Relaxed structures from a DFT study of Mg on C's site in SiC (F-43m); Mg relaxed off the site, like an interstitial beside a vacancy

They can include metastable forms, forms that only their symmetry keeps from distorting, and reference structures, such as a clean host or a free molecule. Many lattices were held, and may come from another functional.

A supercell with the defect (31 C, 1 Mg and 32 Si atoms, charge +1, net moment 1 μB), relaxed in r2SCAN:
64
Lattice="0 8.7081 0 -8.7081 0 0 0 0 8.7081" pbc="T T T"
Si -2.146 6.557 0.009
Si -8.625 0.17 0.171
C -3.26 1.077 1.078
C -5.442 3.262 1.06
C -1.198 3.343 1.052
C -7.632 5.449 1.078
C -3.255 5.451 1.079
C -5.361 7.517 1.053
C -1.059 7.653 1.124
Mg -6.841 1.869 1.87
Si -4.289 2.169 2.17
Si -0.373 2.157 2.158
Si -6.547 4.411 2.165
Si -2.21 4.39 2.18
Si -4.319 6.489 2.18
Si -0.022 6.518 2.186
Si -6.423 8.372 2.249
Si -2.203 8.676 2.195
C -7.66 3.234 3.235
C -5.442 1.059 3.263
C -1.198 1.051 3.345
C -3.273 3.269 3.27
C -5.447 5.43 3.266
C -1.104 5.437 3.271
C -7.647 7.537 3.324
C -3.279 7.594 3.277
Si -6.547 2.164 4.412
Si -2.211 2.179 4.391
Si -4.358 4.352 4.354
Si -0.025 4.354 4.355
Si -6.531 6.498 4.388
Si -2.174 6.53 4.372
Si -4.342 8.684 4.374
Si -0.014 8.698 4.364
C -5.447 3.265 5.431
C -1.104 3.27 5.438
C -7.633 5.448 5.45
C -3.269 5.441 5.442
C -5.444 7.602 5.443
C -7.632 1.077 5.451
C -3.255 1.078 5.452
C -1.083 7.622 5.461
Si -4.319 2.179 6.49
Si -0.022 2.185 6.519
Si -6.531 4.387 6.499
Si -2.174 4.371 6.532
Si -4.341 6.533 6.535
Si -6.529 8.686 6.525
Si -2.146 0.007 6.558
Si -8.702 6.567 6.568
C -5.36 1.052 7.517
C -7.647 3.323 7.538
C -3.279 3.276 7.595
C -5.444 5.442 7.603
C -1.083 5.459 7.623
C -3.243 7.62 7.621
C -1.059 1.123 7.654
C -7.607 7.681 7.682
Si -6.424 2.246 8.373
Si -2.203 2.194 8.677
Si -4.342 4.373 8.685
Si -0.014 4.363 8.699
Si -6.529 6.524 8.687
Si -4.337 8.692 8.693

A supercell with the defect (107 C, 1 Mg and 108 Si atoms, charge +1, net moment 1 μB), relaxed in r2SCAN:
216
Lattice="0 13.0622 0 -13.0622 0 0 0 0 13.0622" pbc="T T T"
Si -4.351 0.002 0
Si -4.343 8.718 -0.001
Si 0.001 8.712 0.001
Si -2.14 10.923 0.015
Si -12.938 0.192 0.106
C -9.817 3.239 1.049
C -7.607 1.075 1.072
C -3.269 1.093 1.093
C -5.446 3.266 1.084
C -1.186 3.336 1.065
C -7.627 5.436 1.078
C -11.989 5.45 1.073
C -3.294 5.467 1.084
C -9.798 7.616 1.084
C -5.44 7.623 1.083
C -1.093 7.623 1.086
C -11.97 9.796 1.093
C -7.594 9.768 1.082
C -3.25 9.814 1.089
C -9.722 11.887 1.063
C -5.439 11.968 1.086
C -1.035 12.031 1.116
Mg -11.205 1.849 1.849
Si -8.642 2.168 2.156
Si -4.361 2.18 2.179
Si -0.364 2.18 2.238
Si -10.902 4.408 2.157
Si -6.53 4.359 2.167
Si -2.229 4.398 2.183
Si -8.707 6.53 2.166
Si -4.367 6.543 2.176
Si -0.014 6.539 2.174
Si -10.885 8.701 2.177
Si -6.52 8.693 2.176
Si -2.183 8.708 2.178
Si -8.656 10.829 2.183
Si -4.357 10.876 2.178
Si -0.015 10.868 2.183
Si -6.519 13.049 2.175
Si -2.206 13.043 2.193
Si -10.75 12.704 2.326
C -12.01 3.24 3.247
C -9.797 1.06 3.266
C -5.446 1.084 3.266
C -7.621 3.262 3.261
C -3.285 3.273 3.275
C -9.803 5.436 3.258
C -5.452 5.445 3.262
C -1.101 5.448 3.265
C -11.979 7.616 3.264
C -7.621 7.61 3.262
C -3.272 7.62 3.265
C -9.791 9.782 3.273
C -5.444 9.787 3.266
C -1.099 9.787 3.271
C -7.61 11.961 3.267
C -3.285 11.958 3.275
C -1.218 1.053 3.377
C -12.003 11.878 3.351
Si -8.713 4.35 4.348
Si -10.904 2.166 4.421
Si -6.527 2.171 4.357
Si -2.244 2.183 4.414
Si -4.369 4.362 4.358
Si -0.03 4.354 4.357
Si -10.894 6.531 4.354
Si -6.535 6.529 4.353
Si -2.187 6.538 4.359
Si -8.703 8.692 4.358
Si -4.356 8.705 4.358
Si -0.007 8.701 4.359
Si -10.88 10.826 4.411
Si -6.522 10.872 4.362
Si -2.187 10.876 4.36
Si -8.687 13.033 4.375
Si -0.028 13.046 4.381
Si -4.364 13.056 4.364
C -7.617 1.083 5.445
C -9.8 3.262 5.441
C -5.452 3.266 5.443
C -11.983 5.436 5.436
C -7.627 5.437 5.434
C -3.275 5.446 5.443
C -9.8 7.61 5.44
C -5.447 7.616 5.442
C -1.096 7.62 5.446
C -7.618 9.787 5.443
C -3.27 9.792 5.449
C -5.444 11.965 5.449
C -11.99 1.074 5.456
C -3.305 1.083 5.478
C -1.105 3.266 5.452
C -11.981 9.765 5.471
C -9.795 11.96 5.453
C -1.102 11.96 5.458
Si -8.704 2.172 6.535
Si -4.373 2.179 6.545
Si -0.017 2.178 6.543
Si -10.893 4.359 6.533
Si -6.535 4.357 6.527
Si -2.189 4.364 6.538
Si -8.708 6.529 6.526
Si -4.358 6.535 6.533
Si -0.008 6.536 6.533
Si -10.885 8.691 6.542
Si -6.528 8.704 6.534
Si -2.18 8.71 6.539
Si -8.699 10.872 6.54
Si -4.351 10.881 6.54
Si -0.006 10.875 6.544
Si -10.886 13.048 6.544
Si -6.523 13.054 6.539
Si -2.19 13.058 6.543
C -9.796 1.085 7.616
C -5.439 1.085 7.623
C -1.096 1.086 7.623
C -11.978 3.267 7.616
C -7.618 3.266 7.61
C -3.276 3.27 7.617
C -9.799 5.445 7.61
C -5.447 5.445 7.615
C -1.096 5.452 7.617
C -11.978 7.623 7.622
C -7.62 7.616 7.615
C -3.268 7.623 7.622
C -9.795 9.786 7.617
C -5.44 9.793 7.622
C -1.092 9.798 7.632
C -11.977 11.967 7.623
C -7.612 11.965 7.618
C -3.264 11.97 7.632
Si -4.345 0 8.717
Si 0 0.002 8.711
Si -10.882 2.181 8.701
Si -6.517 2.179 8.69
Si -2.188 2.183 8.702
Si -8.702 4.362 8.692
Si -4.357 4.362 8.705
Si -0.006 4.367 8.696
Si -10.886 6.544 8.693
Si -6.528 6.535 8.704
Si -2.18 6.542 8.71
Si -8.703 8.705 8.706
Si -4.349 8.713 8.713
Si -0.001 8.718 8.719
Si -10.882 10.875 8.703
Si -6.521 10.881 8.711
Si -2.171 10.891 8.725
Si -8.696 13.056 8.697
C -11.97 1.093 9.793
C -7.584 1.084 9.757
C -3.255 1.093 9.807
C -9.786 3.275 9.776
C -5.444 3.27 9.786
C -1.105 3.279 9.773
C -7.618 5.446 9.788
C -11.978 5.471 9.764
C -3.27 5.452 9.792
C -9.796 7.62 9.789
C -5.44 7.623 9.794
C -1.091 7.63 9.801
C -11.972 9.813 9.811
C -7.612 9.792 9.793
C -3.259 9.803 9.804
C -9.786 11.957 9.774
C -5.431 11.97 9.799
C -1.077 11.988 9.816
Si -8.649 2.184 10.818
Si -0.018 2.201 10.849
Si -10.878 4.402 10.829
Si -2.151 0.017 10.911
Si -4.359 2.183 10.875
Si -6.524 4.364 10.873
Si -2.188 4.362 10.874
Si -8.702 6.538 10.875
Si -4.352 6.541 10.883
Si -0.003 6.539 10.876
Si -10.883 8.708 10.879
Si -6.522 8.71 10.882
Si -2.169 8.724 10.893
Si -13.048 10.921 10.92
Si -8.702 10.876 10.875
Si -4.338 10.892 10.892
Si -10.865 13.043 10.852
Si -6.52 13.059 10.872
C -9.688 1.055 11.841
C -11.999 3.347 11.863
C -5.439 1.087 11.967
C -1.06 1.142 12.001
C -7.61 3.266 11.957
C -3.286 3.278 11.959
C -9.797 5.449 11.96
C -1.098 5.449 11.965
C -5.445 5.451 11.966
C -11.976 7.623 11.969
C -7.615 7.62 11.967
C -3.262 7.63 11.972
C -9.791 9.787 11.964
C -5.431 9.799 11.971
C -1.075 9.817 11.987
C -11.939 12.027 12.023
C -7.607 11.962 11.962
C -3.247 11.988 11.985
Si -10.855 2.168 12.687
Si -6.52 2.179 13.045
Si -2.21 2.197 13.045
Si -8.708 4.352 13.031
Si -0.014 4.363 13.043
Si -10.886 6.539 13.047
Si -10.878 10.867 13.049
Si -8.686 13.051 13.034
Si -4.365 4.365 13.055
Si -6.529 6.535 13.054
Si -2.185 6.539 13.058
Si -8.703 8.7 13.055
Si -6.519 10.877 13.056

A supercell with the defect (31 C, 1 Mg and 32 Si atoms, charge +1, net moment 1 μB), relaxed in HSE06 with r2SCAN's correction to the forces for the k-mesh:
64
Lattice="0 8.6873 0 -8.6873 0 0 0 0 8.6873" pbc="T T T"
Si -2.141 6.542 0.004
Si -8.619 0.168 0.168
C -1.196 3.334 1.045
C -5.347 7.497 1.048
C -3.253 1.073 1.074
C -5.427 3.256 1.054
C -7.616 5.436 1.074
C -3.247 5.437 1.073
C -1.061 7.632 1.12
Mg -6.826 1.855 1.854
Si -0.374 2.147 2.142
Si -4.279 2.165 2.161
Si -6.531 4.397 2.154
Si -2.204 4.38 2.171
Si -4.308 6.471 2.171
Si -0.022 6.503 2.177
Si -6.396 8.348 2.249
Si -2.199 8.655 2.186
C -7.648 3.216 3.216
C -1.196 1.046 3.334
C -5.43 1.054 3.253
C -3.266 3.26 3.26
C -5.437 5.415 3.256
C -1.102 5.423 3.261
C -7.63 7.519 3.315
C -3.274 7.574 3.268
Si -4.347 4.343 4.339
Si -0.024 4.342 4.338
Si -0.014 8.678 4.35
Si -6.532 2.158 4.393
Si -2.205 2.175 4.376
Si -6.515 6.482 4.374
Si -2.168 6.515 4.358
Si -4.331 8.664 4.361
C -7.616 1.074 5.436
C -3.248 1.074 5.437
C -5.437 3.256 5.414
C -1.102 3.261 5.423
C -7.617 5.434 5.433
C -3.263 5.427 5.427
C -5.435 7.584 5.429
C -1.082 7.603 5.445
Si -2.141 0.009 6.538
Si -4.309 2.175 6.468
Si -0.021 2.181 6.5
Si -6.516 4.378 6.478
Si -2.168 4.362 6.511
Si -4.331 6.52 6.516
Si -8.68 6.554 6.55
Si -6.515 8.668 6.508
C -5.348 1.049 7.498
C -7.631 3.317 7.517
C -1.059 1.119 7.634
C -3.273 3.268 7.573
C -5.434 5.429 7.583
C -1.082 5.446 7.602
C -3.236 7.601 7.601
C -7.594 7.668 7.669
Si -6.396 2.257 8.345
Si -2.199 2.19 8.651
Si -4.331 4.365 8.659
Si -0.014 4.354 8.674
Si -6.515 6.511 8.664
Si -4.327 8.673 8.668

A supercell with the defect (31 C, 1 Mg and 32 Si atoms, charge +1, net moment 1 μB), relaxed in PBEsol with r2SCAN's correction to the forces for the k-mesh:
64
Lattice="0 8.7165 0 -8.7165 0 0 0 0 8.7165" pbc="T T T"
Si -0.028 4.374 0.003
Si -2.169 6.548 0.006
Si -4.345 8.688 0.005
Si -0.002 0.003 0.095
C -3.268 1.077 1.092
C -5.426 3.289 1.121
C -1.208 3.351 1.061
C -7.64 5.45 1.091
C -3.266 5.456 1.091
C -5.374 7.516 1.065
C -1.09 7.626 1.142
Mg -6.923 1.807 1.482
Si -4.31 2.169 2.195
Si -6.546 4.409 2.191
Si -2.226 4.392 2.197
Si -4.331 6.498 2.196
Si -0.024 6.511 2.205
Si -2.207 8.691 2.204
Si -0.346 2.309 2.266
Si -6.427 8.388 2.266
C -5.476 1.057 3.234
C -7.66 3.234 3.225
C -1.161 1.051 3.322
C -3.274 3.261 3.289
C -5.455 5.441 3.288
C -1.114 5.432 3.286
C -7.668 7.548 3.33
C -3.283 7.603 3.286
Si -6.561 2.154 4.354
Si -2.204 2.176 4.397
Si -4.368 4.349 4.362
Si -0.025 4.352 4.365
Si -6.539 6.512 4.397
Si -2.184 6.533 4.378
Si -4.366 8.691 4.363
Si -0.011 8.704 4.372
C -5.474 3.242 5.406
C -7.638 1.079 5.453
C -3.269 1.064 5.454
C -1.094 3.254 5.456
C -7.65 5.444 5.457
C -3.279 5.438 5.458
C -5.462 7.622 5.457
C -1.093 7.623 5.462
Si -4.332 2.182 6.498
Si -0.012 2.168 6.546
Si -6.529 4.381 6.503
Si -2.165 4.364 6.54
Si -4.353 6.552 6.541
Si -6.547 8.705 6.545
Si -0.009 6.555 6.558
Si -2.162 8.706 6.557
C -5.42 1.031 7.611
C -7.686 3.289 7.618
C -3.251 3.26 7.61
C -5.457 5.468 7.612
C -1.093 5.462 7.635
C -3.255 7.623 7.636
C -1.067 1.085 7.668
C -7.634 7.654 7.668
Si -6.036 2.675 8.139
Si -2.194 2.18 8.699
Si -4.329 4.389 8.672
Si -6.536 6.528 8.7
